Calculated properties

| crystal | symmetry | system | method | remark | result | lab value |
|---|---|---|---|---|---|---|
| PdAl | P213 | - | HSE12s+SOC | - | calculated band gap 0.00 eV | - |
| K3TeF | Pm-3m | - | TASK | - | calculated band gap 5.21 eV | - |
| tellurium trioxide | R-3c | +1% uniaxial strain along [0001] | r2SCAN | - | volume 11.6 Å³ per atom | unstrained TeO3 (R-3c): volume = 11.27 Å³/atom (diffraction) |
| ordered PtSi1.5Ge0.5 | Pm | - | MACE-MPA-0 (machine-learned potential) | - | shear modulus (Hill average) 54.14 GPa; Young's modulus (Hill average) 145.3 GPa; highest zone-centre vibration of the computed cell 395.2 cm⁻¹; Poisson's ratio (Hill average) 0.342; longitudinal speed of sound in a polycrystal 4.991 km/s; transverse speed of sound in a polycrystal 2.447 km/s | - |
| HfLu2Au | P4/mmm | - | WC | - | density of states within about 0.2 eV of the Fermi level 0.794 states/eV per atom; mean Fermi velocity 3.642 10⁵ m/s | - |
| NiSnSeS2 | C2/m | - | HSE06 | - | calculated smallest direct gap 2.073 eV | - |
| PtPdAgIn | Pmmm | - | optB88-vdW | - | energy of formation -0.34 eV per atom | - |
| CsKOsO4 | I-4 | - | r²SCAN+D3(BJ)-ATM | doubtful: it includes the strain energy of another functional's geometry | energy of formation -1.50 eV per atom | - |